Computed values

PBEsol gives Sr₂AuAsO₆ [C2/m] ((010) biaxial strain, ε = -1.5%) a theoretical smallest direct gap of 1.679 eV.

PBEsol gives RuNi₂Pt₂Pd [P4/mmm] a density of 15.02 g/cm³ and a mean distance to the nearest neighbour of 2.616 Å.

PBEsol+DMFT gives Fe5RhPt2 [P3m1] a largest lasting moment of a d shell in the paramagnet of 2.452 μB and a largest instantaneous moment of a d shell of 2.742 μB.

PBEsol gives GeSi7 [Cm] (-1.6% biaxial strain in the (010) plane) an energy relative to the unstrained cell of 6.656 meV/atom and a mean in-plane stress, positive in tension of -3.286 GPa.

HSE06 gives BeO [P42/mnm] (+2% biaxial strain in the (100) plane) a theoretical smallest direct gap of 8.897 eV, a hole mass (harmonic mean over directions) of 2.132 m_e, a median energy of the optical transitions of 16.21 eV, an energy relative to the unstrained cell of 7.454 meV/atom and a mean in-plane stress, positive in tension of 8.547 GPa. In experiments on unstrained BeO (wurtzite, P63mc), the band gap is 10.6 eV.

PBEsol predicts that SnPb₂STe₂ [Imm2] (remark: doubtful: it relaxed to a cell whose proportions differ from the given one's by over 8%) has a volume of 30 Å³ per atom.

r2SCAN+rVV10 predicts that MnRh₃O₈ [R-3m] (remark: doubtful: it includes the strain energy of another functional's geometry) has a formation energy of -1.1 eV per atom.

PET-OMat-S (machine-learned potential) gives Ag₅Cu₄ [I4/mmm] an elastic constant C44 of 46.87 GPa, a Poisson's ratio (Hill average) of 0.383, a longitudinal speed of sound in a polycrystal of 3.766 km/s, a transverse speed of sound in a polycrystal of 1.641 km/s and an elastic Debye temperature of 222.9 K.

HSE12s gives Ti₂MnCdC [I4/mmm] (cell parameters taken from Sc₂MnCdC) a theoretical band gap of 0.0 eV.

MEAM (force field) gives V₃Co₇ [C2/m] (under biaxial strain of +1% in the (100) plane, other dimensions fixed) an energy relative to the unstrained cell of 2.788 meV/atom and a mean in-plane stress, positive in tension of 3.887 GPa.

r²SCAN gives Hf3VMoC5 [Cm] a density of 10.90 g/cm³, a mean distance to the nearest neighbour of 2.188 Å, a lattice constant a of 10.01 Å, a lattice constant b of 4.507 Å, a lattice constant c of 7.084 Å and a β of the conventional cell of 134.9 °.

mTASK gives Ta2Sn [P63/mmc] a density of states within about 0.2 eV of the Fermi level of 0.676 states/eV per atom.

HSE06 gives Cu₆PbWSe₈ [F-43m] a theoretical smallest direct gap of 0.418 eV.

HSE06 gives Ti₂CrMo [P4/mmm] a theoretical band gap of 0.0 eV.

RPA@r2SCAN gives TiMo₂Ru₃ [P-6m2] a formation energy of 0.0 eV per atom.

r²SCAN predicts that CuClI [P-1] (P-1-ordered, unlike-pair fraction 62%) (remark: doubtful: it includes the strain energy of another functional's geometry) has an energy relative to the P-1 order with 54% unlike pairs of 20.62 meV/atom.